formula & symmetry & case & experiment & theory & remark & result \\
\hline
Be2Zn2Te3Se & C2 & - & - & SCAN & doubtful: it includes the strain energy of another functional's geometry & ΔH$_{mix}$ relative to BeZnTe$_{2}$ (I$\bar{4}$2d) and BeZnSe$_{2}$ (I$\bar{4}$2d) 16.18 meV per atom \\
Cd$_{2}$Si$_{3}$GeO$_{10}$ & #2 & - & - & MACE-MPA-0 (machine-learned potential) & - & Hill shear modulus 78.81 GPa; Hill-averaged Young's modulus 200.2 GPa; Poisson's ratio (Voigt–Reuss–Hill average) 0.270; longitudinal sound velocity v$_{l}$ (polycrystalline) 6.941 km s⁻¹; aggregate shear-wave velocity V$_{S}$ 3.893 km s⁻¹; elastic Debye temperature θ$_{D}$ 583.4 K \\
Ga$_{3}$BP$_{4}$ & #8 & - & - & PET-OMAD-S (machine-learned potential) & - & Hill shear modulus 55.25 GPa; Hill-averaged Young's modulus 138.4 GPa; maximum zone-centre vibrational frequency of the computational cell 611.7 cm^-1; ΔH$_{mix}$ relative to BP (P63mc) and GaP (P63mc) 149.0 meV per atom; Poisson's ratio (Voigt–Reuss–Hill average) 0.253; empirically estimated Vickers hardness 8.343 GPa \\
CaYCdAg & F-43m & - & - & OFR2 & - & E$_{f}$ -0.30 eV per atom \\
strontium manganese oxide Sr$_{2}$MnO$_{3}$ & #71 & - & - & LDA & - & computed energy band gap 0.00 eV \\
Cu$_{2}$Ti$_{4}$SbP$_{5}$ & #42 & - & - & r²SCAN+SOC & - & E$_{f}$ -0.59 eV per atom \\
Si$_{4}$C$_{3}$Ge & #121 & uniaxial strain ε = +1.6% along [001] & - & LDA & - & energy relative to the unstrained structure 2.040 meV per atom; uniaxial stress σ (positive in tension) 3.678 GPa \\
strontium aluminum arsenide SrAl$_{2}$As$_{2}$ & #194 & - & - & TASK & - & harmonic mean of the directional hole effective masses 0.238 m₀ \\
BaAuSeF & P4/nmm & - & - & HSE & - & calculated density 8.090 g/cm3; mean nearest-neighbour (NN) spacing 2.709 angstrom; lattice parameter along the a axis 4.370 angstrom; lattice parameter c 9.291 angstrom; mean bond length between the Au site and its 4 nearest neighbours 2.762 angstrom \\
Al3InP4 & Cm & - & - & GGA-PBEsol & - & bulk modulus 81 GPa \\
YInSSe & #160 & - & - & LDA & - & computed minimum direct band gap 1.717 eV \\
molybdenum tantalum niobium carbide MoTaNb$_{2}$C$_{2}$ & #156 & - & - & GGA-PBEsol & - & E$_{f}$ -0.50 eV per atom \\
Al$_{2}$NP & #26 & -2% (010) biaxial strain & - & GGA-PBEsol & - & computed energy band gap 0.34 eV \\
yttrium scandium gallium nitride Y$_{2}$Sc$_{2}$GaN$_{5}$ & #71 & - & - & CAM-B3LYP & - & computed minimum direct band gap 5.264 eV \\
GaAl5N5P & P3m1 & - & - & HSE12 & - & near-Fermi-level density of states (DOS, window half-width ≈ 0.4 eV) 0.055 states/eV per atom \\
scandium silver oxide ScAgO$_{2}$ & #194 & - & ScAgO2 (R-3m): optical gap 3.8 eV (powder, diffuse reflectance) & GW (G₀W₀@PBE) & - & computed energy band gap 3.54 eV \\